Computed values

[SevenNet-0 (machine-learned potential)] Sc4BiSe3 [I4/mmm, #139]: average volume per atom = 22.8 Å3/atom
[r2SCAN] Tl2MnSnTe4 [I-42m, #121]: average volume per atom = 33.3 Å3/atom; vs experiment: volume = 31.72 Å³/atom (175 K, diffraction)